Gd4Zn5Ge6 (Cmc21): calculated and measured properties

Volume
- calculated, r²SCAN: 20.23 Å³/atom
- calculated, PBE+U: 20.74 Å³/atom
- expt.: 20.38 Å³/atom (diffraction)